Calculated properties

Compound; Space group; Case; Theory; Remark; Result; experimental value
Co4B6O13; I-43m; Cu substituting for Co, 1 in 8; HSE06; not the ground state; "calculated widest gap near the Fermi level 2.664 eV; calculated gap between filled and empty levels 1.839 eV; net spin moment of the cell 22 μB; largest spin moment on one atom 2.626 μB"; -
Mg2SiO4; P-3m1; Ta substitutional on Mg (site 1 of 2), sublattice concentration 1/8; LAK; -; "calculated widest gap near the Fermi level 4.207 eV; calculated gap between filled and empty levels 0.334 eV"; undoped Mg2SiO4 (forsterite, olivine, Pnma): band gap = 8.8 eV (approximate)
Na2RhF6; P-31m; -; HSE06; doubtful; calculated widest gap near the Fermi level 2.143 eV; -
AuO; P21/c; S substitutional on O, sublattice concentration 1/16; HSE06; -; "calculated widest gap near the Fermi level 0.976 eV; calculated gap between filled and empty levels 0.976 eV"; -
Ag4HgGe2S7; Cc; I substitutional on S (site 2 of 7), sublattice concentration 1/14; HSE06; doubtful; calculated widest gap near the Fermi level 0.955 eV; -
KTaN2; I-42d; neutral vacancy on the K sublattice, supercell size: 32 atoms; RS-DDH; doubtful: the k-mesh, or the interpolation on it, may be too coarse; calculated widest gap near the Fermi level 3.554 eV; undoped KTaN2 (Pbca): band gap = 2.5 eV (powder, diffuse reflectance)
MnNiSe2O8; P-3m1; neutral Se vacancy, 36-atom cell; SCAN+rVV10; "not the ground state; doubtful"; "calculated widest gap near the Fermi level 1.030 eV; calculated gap between filled and empty levels 1.030 eV"; -
chalcopyrite ZnSnN2; -; As substitutional on N, sublattice concentration 1/16; B1WC; doubtful; "calculated widest gap near the Fermi level 0.383 eV; calculated gap between filled and empty levels 0.383 eV"; -
SnGe5Te6; Cm; -; HSE06; -; "calculated widest gap near the Fermi level 0.744 eV; calculated gap between filled and empty levels 0.744 eV"; -
KNaTa2O6; Fm-3m; Sr substitutional on K, sublattice concentration 1/4; AM05; -; "calculated widest gap near the Fermi level 2.303 eV; calculated gap between filled and empty levels 0.000 eV"; -
ordered ZnSe0.2Te0.8; Cm; neutral antisite Zn on the Te sublattice (site 4 of 4), supercell size: 30 atoms; SG4; -; "calculated widest gap near the Fermi level 0.445 eV; calculated gap between filled and empty levels 0.445 eV"; -
CdZn4S4Se; I-4m2; P substitutional on Se, sublattice concentration 1/5; HSE06; -; "calculated widest gap near the Fermi level 2.450 eV; calculated gap between filled and empty levels 0.000 eV"; -
In2Ga3Al3N8; R3m; -; HSE06; -; "calculated widest gap near the Fermi level 2.780 eV; calculated gap between filled and empty levels 2.780 eV"; -
CuZn2AlS4; I-42m; -; evGW0@r²SCAN; -; "calculated widest gap near the Fermi level 2.893 eV; calculated gap between filled and empty levels 2.893 eV"; -
Ga6AlAs7; I-4m2; P substitutional on As (site 4 of 4), sublattice concentration 1/14; r2SCAN; -; "calculated widest gap near the Fermi level 1.201 eV; calculated gap between filled and empty levels 1.201 eV"; -
ZnO; I4cm; Ga substitutional on Zn, sublattice concentration 1/16; HSE06; -; "calculated widest gap near the Fermi level 2.409 eV; calculated gap between filled and empty levels 0.000 eV"; undoped ZnO (phase not stated): band gap = 3.4 eV (Zn-excess phosphor)
InGaAlSb3; P2; Tl substituting for In, 1 in 4; DD-PBE0; -; "calculated widest gap near the Fermi level 0.391 eV; calculated gap between filled and empty levels 0.391 eV"; -
K3Ag3Os3ICl17; P1; -; HSEsol; -; "calculated widest gap near the Fermi level 1.528 eV; calculated gap between filled and empty levels 1.198 eV; largest spin moment on one atom 1.344 μB"; -
InGa7P2As6; Cmm2; Bi substitutional on As (site 3 of 3), sublattice concentration 1/12; rSCAN; -; "calculated widest gap near the Fermi level 0.649 eV; calculated gap between filled and empty levels 0.649 eV"; -
Sn3Ge2Si7; Pm; -; PBE0; -; "calculated widest gap near the Fermi level 1.430 eV; calculated gap between filled and empty levels 1.430 eV"; -
Ba2Ag2SeTeF2; P4mm; Bi substitutional on Se, sublattice concentration 1/4; r²SCAN0; -; "calculated widest gap near the Fermi level 1.810 eV; calculated gap between filled and empty levels 0.000 eV; largest spin moment on one atom 0.273 μB"; -
NbVO5; Pnma; Ge substitutional on vanadium, sublattice concentration 1/4; vdW-DF-cx; -; "calculated widest gap near the Fermi level 2.010 eV; calculated gap between filled and empty levels 0.000 eV"; -
ZnMn3O7; R-3; neutral interstitial Mn, supercell size: 44 atoms; HSE06; not the ground state; "calculated widest gap near the Fermi level 2.195 eV; calculated gap between filled and empty levels 0.089 eV; net spin moment of the cell 43 μB; largest spin moment on one atom 4.307 μB"; -
Zr6CoCl15; Im-3m; neutral interstitial Cu atom, supercell size: 44 atoms; HSE06; -; "calculated widest gap near the Fermi level 1.001 eV; net spin moment of the cell 1 μB; largest spin moment on one atom 0.776 μB"; -
CdZnS2; Cm; -; HISS; -; "calculated widest gap near the Fermi level 3.036 eV; calculated gap between filled and empty levels 3.036 eV"; -
AgCu2PS4; Pmn21; Hf substitutional on Cu, 12.5% Hf-doped; r2SCAN; -; "calculated widest gap near the Fermi level 0.969 eV; calculated gap between filled and empty levels 0.000 eV"; -
Cd3HgZn2S6; P3m1; In substitutional on Cd (site 1 of 3), sublattice concentration 1/12; LDA; -; "calculated widest gap near the Fermi level 0.291 eV; calculated gap between filled and empty levels 0.000 eV"; -
Sn3PtS4Se4; Pm; neutral vacancy on the S sublattice (site 1 of 4), supercell size: 24 atoms; HSE06+D3(BJ); -; "calculated widest gap near the Fermi level 1.491 eV; calculated gap between filled and empty levels 1.491 eV"; -
CsRb3Cu2P2; Pm; K substitutional on Cs, sublattice concentration 1/4; mBEEF; -; "calculated widest gap near the Fermi level 1.487 eV; calculated gap between filled and empty levels 1.487 eV"; -
Mg3Ga2GeO8; Cm; neutral vacancy on the O sublattice (site 4 of 8), supercell size: 28 atoms; DSH; -; "calculated widest gap near the Fermi level 4.352 eV; calculated gap between filled and empty levels 4.352 eV"; -
Ba5Nb4O15; P-3m1; -; HSE06; -; "calculated widest gap near the Fermi level 4.257 eV; calculated gap between filled and empty levels 4.257 eV"; band gap = 3.59 eV (powder, UV-vis diffuse reflectance)
Gd3AlO6; Cmc21; -; DD-r²SCANH; -; "calculated widest gap near the Fermi level 6.575 eV; calculated gap between filled and empty levels 6.575 eV; largest spin moment on one atom 6.951 μB"; -